{"compound": "NbRu2Al3", "space_group": "P4/mmm", "method": "PET-OMat-S (machine-learned potential)", "C44 [GPa]": 108.1, "polycrystalline Poisson's ratio ν (Hill average)": 0.267, "longitudinal sound speed in the polycrystalline material [km s⁻¹]": 6.505, "v_t (polycrystal) [km s⁻¹]": 3.670, "θ_D from the mean sound velocity [K]": 496.0}
{"compound": "Cs2HI", "space_group": "P4/mbm", "system": "+1% biaxial strain in the (001) plane, other dimensions held", "method": "r²SCAN", "CBM effective mass [m0]": 0.67}
{"compound": "CuCo7", "space_group": "P-6m2", "method": "r²SCAN", "cell volume per atom [Å³/atom]": 10.8}
{"compound": "ordered MgS0.25Se0.75", "space_group": "Pmm2", "method": "GGA-PBEsol", "E_f [eV/atom]": -1.26}
{"compound": "TiMo3S6Te2", "space_group": "P3m1", "method": "rMS-RPBEl", "remark": "doubtful: it includes the strain energy of another functional's geometry", "E_f [eV/atom]": -0.67}
{"compound": "ordered SnSe0.5Te0.5", "space_group": "Pmn2_1", "system": "+0.8% uniaxial strain along [100]", "method": "r2SCANh", "computed electronic band gap [eV]": 0.99}
{"compound": "ordered GaAs0.2Sb0.8", "space_group": "I-4", "method": "SevenNet-0+D3(BJ) (machine-learned potential)", "B_0 [GPa]": 50}
{"compound": "ordered Ga0.5Al0.5As", "space_group": "P3m1", "system": "on the lattice of GaAlP2", "method": "r²SCAN", "CBM effective mass [m0]": 0.28}
{"compound": "Co5Al", "space_group": "P4/mmm", "method": "GGA-PBEsol", "remark": "without LO-TO splitting", "ω_max(Γ) [1/cm]": 332}
{"compound": "Cs2AuAs", "space_group": "Cmcm", "system": "on the lattice of Cs2AuSb", "method": "HSE", "computed electronic band gap [eV]": 1.17}
{"compound": "LiGaS2", "space_group": "Pmn2_1", "method": "SOGGA", "cell volume per atom [Å³/atom]": 19.7, "measured": "LiGaS2 (Pna21): volume 20.01 Å³/atom (diffraction)"}
{"compound": "LaIrPd", "space_group": "Imma", "system": "+4.5% biaxial strain in the (001) plane", "method": "HSE", "computed electronic band gap [eV]": 0.00}
{"compound": "Ca2OsBiO6", "space_group": "R-3", "method": "LAK", "remark": "doubtful: the run may have ended in a false, metastable or unconverged electronic or spin state", "computed electronic band gap [eV]": 0.00}
{"compound": "Co7Pt", "space_group": "Fm-3m", "system": "+1% biaxial strain in the (001) plane", "method": "PBEsol+SOC", "net magnetization [μ_B/atom]": 1.48}
{"compound": "InAl5As5Sb", "space_group": "Cm", "method": "DFT-LDA", "computed min. direct gap [eV]": 0.779}
{"compound": "Mg5HgSTe5", "space_group": "Pmm2", "method": "GGA-PBEsol", "remark": "doubtful: two programs disagree under PBEsol", "cell volume per atom [Å³/atom]": 31.4}